Calculated properties

| Crystal | Symmetry | System | lab value | Theory | Volume [Å³/atom] |
|---|---|---|---|---|---|
| α-SnO | P4/nmm | -0.8% biaxial strain in the (100) plane | unstrained SnO (P4/nmm): volume = 18.13 Å³/atom (296 K, diffraction) | PBE+D3(BJ) | 17.3 |